| Compound | Space group | Case | Method | Cell volume per atom [Å3/atom] | experiment |
|---|---|---|---|---|---|
| A15-type V₃Ge | - | (001)-plane biaxial strain: -3% | r2SCAN | 12.9 | unstrained V3Ge (Pm-3n): volume = 13.48 Å³/atom (diffraction) |
| cubic TiCo | Pm-3m, #221 | under 8 GPa | r2SCAN | 12.7 | - |
| monoclinic Na₃Y₃Se₅S | Cm, #8 | under 1 GPa | CHGNet 0.3.0 (machine-learned potential) | 24.8 | - |
| tetragonal Fe₄Co₃Pd | P4/mmm, #123 | ordering with P4/mmm symmetry, 50% of pairs unlike | LDA | 10.5 | - |
| zinc-blende InP | F-43m | -1% biaxial strain in the (001) plane | Vashishta (force field) | 25.0 | unstrained InP (F-43m): volume = 25.03 Å³/atom (diffraction) |
| rhombohedral InGa₄P₄Sb | R3m, #160 | -0.5% uniaxial strain parallel to [0001] | LDA | 22.4 | - |
| Sn2Ge5Si | P3m1 | - | GFN1-xTB (tight binding) | 26.0 | - |
| hexagonal ordered W₀.₇₅Mo₀.₂₅Se₂ | P-6m2, #187 | - | r²SCAN+rVV10 | 20.7 | - |
| orthorhombic Ba₃Ti₂SnO₉ | Cmmm, #65 | +2.4% uniaxial strain parallel to [100] | r²SCAN+D3(BJ)-ATM | 13.3 | - |
| Ge2SbAlTe5 | P3m1 | - | rVV10 | 29.8 | - |
| 2H-SiC | P63mc | started as wurtzite | PBEsol | 10.3 | volume = 10.34 Å³/atom (diffraction) |
| Sc3TiN4 | Pm-3m | - | PBE | 11.0 | - |